Within DFT-LDA, Sn2ZnF6 [Immm] is found to have an atomic volume of 13.8 Å³/atom.
Within DFT (PBE), Ca2SbVO6 [P21/c] is found to have a calculated energy band gap of 0.00 eV.
trigonal Se [P3121] (+1% [11-20] uniaxial strain) was studied in PBE+D3(BJ) (remark: doubtful: it relaxed to a cell whose proportions differ from the given one's by over 8%), where its atomic volume equals 24.6 Å³/atom. Experiment gives unstrained Se (P3121) a volume of 27.26 Å³/atom (diffraction).
Within DFT (PBEsol), Cr3NiSb4 [P-3m1] is found to have a total magnetic moment per atom of 1.03 μB per atom.
Sn2BiTaO6 [R-3] was studied in r²SCAN+rVV10, where its directionally averaged hole effective mass (harmonic mean) equals 0.574 m₀.
V2CoNiSi2 [R3m] was studied in DFT (PBEsol), where its a equals 3.811 angstrom, its cell parameter along the c axis equals 18.67 angstrom, its mass per unit volume equals 5.849 g/cc and its average distance from each atom to its closest neighbor equals 2.317 angstrom.
Within PBE+D3(BJ), Ti2CS2 [I4/mmm] (4 GPa) is found to have an a of 4.030 angstrom, a cell parameter along the c axis of 9.435 angstrom, a mass per unit volume of 3.725 g/cc, an average distance from each atom to its closest neighbor of 2.213 angstrom, a shortest center-to-vertex distance in the C coordination polyhedron of 2.015 angstrom and a largest C–ligand distance in the first coordination shell of 2.015 angstrom.
CuAlPt2F12 [P-1] was studied in PET-MAD-S 1.6 (machine-learned potential), where its E_form equals -2.09 eV per atom.
WS3 [P6/mmm] (3 GPa) was studied in DFT (PBEsol), where its a equals 8.909 angstrom, its cell parameter along the c axis equals 4.589 angstrom, its mass per unit volume equals 4.423 g/cc, its average distance from each atom to its closest neighbor equals 2.301 angstrom, its shortest center-to-vertex distance in the S coordination polyhedron equals 2.294 angstrom and its largest S–ligand distance in the first coordination shell equals 2.307 angstrom.
hcp Pt was studied in SevenNet-l3i5 (machine-learned potential), where its atomic volume equals 15.8 Å³/atom. In the lab, Pt (Fm-3m) shows a volume of 15.09 Å³/atom (diffraction).
Within DFT (PBEsol), ordered Co3As0.5P0.5 [C2] (biaxially strained by -1% in the (010) plane) is found to have a largest As–ligand distance in the first coordination shell of 2.431 angstrom and a strain component in the direction normal to (010) of 1.151 %.
MnPd2Sb [Pm-3m] was studied in DFT (PBE), where its bulk modulus equals 120 GPa.
A 2D sheet of ordered ZrS1.5Se0.5 was studied in r²SCAN+rVV10, where its directionally averaged hole effective mass (harmonic mean) equals 0.251 m₀.
Within DFT (PBEsol), In2O3 [C2/c] is found to have an atomic volume of 17.6 Å³/atom. Measurements on In2O3 (R-3c) find a volume of 12.61 Å³/atom (diffraction).
Within DFT-LDA, Al2PAs [P3m1] (+3.6% shear strain between [1-100] and [0001]) is found to have a directionally averaged hole effective mass (harmonic mean) of 0.331 m₀, an elastic strain energy of 3.059 meV per atom and a shear stress component of 1.284 GPa.
Within SevenNet-0+D3(BJ) (machine-learned potential), GaAl2As3 [P3m1] is found to have an atomic volume of 22.8 Å³/atom.
ordered Co2Hf0.5Zr0.5Si2 [C2/m] (ε = +1.5% along [001], all other strain components zero) was studied in WC, where its calculated energy band gap equals 0.00 eV.
Within DFT (PBEsol), ordered PtGe0.25Si0.75 [R3m] is found to have a DOS within ~0.2 eV of E_F of 0.225 states/eV per atom.
Within DFT (PBE), NbMoN2 [Pmm2] is found to have a DOS within ~0.2 eV of E_F of 0.407 states/eV per atom.
Within HSE06@PBE, Ga6As3PSb2 [P1] is found to have a calculated energy band gap of 0.95 eV.
Within PET-MAD-S 1.6 (machine-learned potential), fluorite-type SiO2 [Fm-3m] is found to have an atomic volume of 7.8 Å³/atom. When SiO2 (P3121) is measured, the volume is 12.62 Å³/atom (diffraction).
Fe2PtCo [Pmmm] was studied in RPBE (remark: doubtful: it relaxed to a cell whose proportions differ from the given one's by over 8%), where its atomic volume equals 13.3 Å³/atom.
lithium niobate-type TiFeO3 (biaxially strained by +0.75% in the (0001) plane) was studied in DFT (PBEsol), where its atomic volume equals 10.2 Å³/atom. In the lab, unstrained TiFeO3 (R-3) shows a volume of 10.53 Å³/atom (diffraction).
Within AM05, bromargyrite (AgBr) is found to have an atomic volume of 23.3 Å³/atom. Experiment gives it a volume of 24.07 Å³/atom (diffraction).